Simulation summary

| Crystal | Symmetry | Case | Theory | Remark | Result | observed |
|---|---|---|---|---|---|---|
| RuNi3Si4 | Pm | - | DFT-PBE | - | density of states within about 0.2 eV of the Fermi level 0.230 states/eV per atom | - |
| Pt2Pd2GeSi3 | Pm | - | DFT-PBE | doubtful: it includes the strain energy of another functional's geometry | formation energy -0.51 eV/atom | - |
| GeSiO4 | Pmn21, orthorhombic | - | DFT-PBEsol | - | lattice constant a 2.782 Å; lattice constant b 8.656 Å; lattice constant c 4.304 Å; density 5.277 g/cm³; mean distance to the nearest neighbour 1.814 Å | - |
| MnS | R-3m, rhombohedral | +0.8% biaxial strain in the (0001) plane | DFT-PBE | - | net magnetic moment 0.00 μB/atom | - |
| KMgLuH6 | P3m1, trigonal | - | optB86b-vdW | - | mean electron effective mass 0.48 m_e | - |
| CoNiAl2 | Pmn21, orthorhombic | - | DFT-PBE | - | calculated band gap 0.00 eV | - |
| NbMoSe2Te2 | P-6m2, hexagonal | - | optB88-vdW | - | density of states within about 0.2 eV of the Fermi level 0.687 states/eV per atom | - |
| PtNi | R-3m, rhombohedral | - | DFT-PBEsol | - | formation energy -0.05 eV/atom | PtNi (P4/mmm): formation enthalpy -19 kJ/mol (298 K, calorimetry) |
| YSc4GaN6 | P4mm, tetragonal | +2% uniaxial strain along [001] | SevenNet-l3i5+D3(BJ) (machine-learned potential) | - | volume 11.7 Å³/atom | - |
| W2AlN3 | P-6m2, hexagonal | - | DFT-PBEsol | - | volume 9.8 Å³/atom | - |
| tetragonal CaTiO3 | - | -3% uniaxial strain along [110] | DFT (r2SCAN) | - | lattice constant a 5.302 Å; lattice constant c 7.861 Å; density 4.089 g/cm³; mean distance to the nearest neighbour 2.030 Å; shortest distance from O to its first shell of neighbours 1.904 Å; longest distance from O to its first shell of neighbours 1.965 Å | unstrained CaTiO3 (Pnma): density 4.1 g/cm³ (293 K); unstrained CaTiO3 (tetragonal, I4/mcm): a = 5.498, c = 7.783 Å (high-temperature phase, between 1498 and 1634 K) |
| rutile SnO2 | - | -0.75% uniaxial strain along [100] | hybrid DFT (HSE06) | - | calculated smallest direct gap 2.849 eV | unstrained SnO2 (tetragonal, P42/mnm): band gap 3.6 eV |